[DFT-r2SCAN] Cr2TiSr3O9 [No. 164]: maximum local spin moment = 2.650 μB
[vdW-DF-cx] Mo2W [No. 69]: ΔE_f = 0.0 eV atom⁻¹
[PBE+D3(BJ)] In8Te2Se3S3 [No. 156]: ΔE_f = -0.5 eV atom⁻¹
[r²SCAN+D3(BJ)] tin(IV) bromide (SnBr4) [No. 14], at a pressure of 4 GPa: lattice constant a = 9.513 Å, length of lattice vector b = 6.429 Å, unit cell dimension c = 9.607 Å, density = 5.053 g/cm^3, mean nearest-neighbor separation = 2.437 Å, minimum distance from Br to its nearest neighbors = 2.433 Å; vs measured: SnBr4 (P21/c): a = 10.59, b = 7.1, c = 10.66 Å (diffraction, on the paper's own axes); SnBr4 (P21/c) at ambient pressure: density 3.7 g/cm³ (298 K)